When half-Heusler MgLiSb is calculated with r2SCANh, the volume is 24 Å³ per atom.

When hexagonal Sn2Ti3B4 (space group P-6m2) is calculated with DFT-PBE, the volume is 13 Å³ per atom.

When Mn2Ge3O8 (space group C2/m) is calculated with r2SCAN+U, the volume is 11 Å³ per atom.

We ran DFT-r2SCAN on rhombohedral Au9Na11 (space group R-3m) and found that its volume is 21 Å³ per atom.

We ran DFT-r2SCAN on orthorhombic OsMgSi (space group Fdd2) and found that its volume is 14 Å³ per atom.

When rhombohedral Rb2PbSe2O8 (space group R-3m) is calculated with DFT-r2SCAN, the volume is 16 Å³ per atom.

When (H3O)H2SO4(HSO4)·H2O (space group P1) (no spin) is calculated with DFT-r2SCAN, the volume is 10 Å³ per atom. When H4SO5 (P21/c) is measured, the volume is 9.63 Å³/atom (160 K, diffraction).

When tetragonal Ta3Sr2KO10 (space group P4/mmm) is calculated with DFT-HSE06, the volume is 15 Å³ per atom.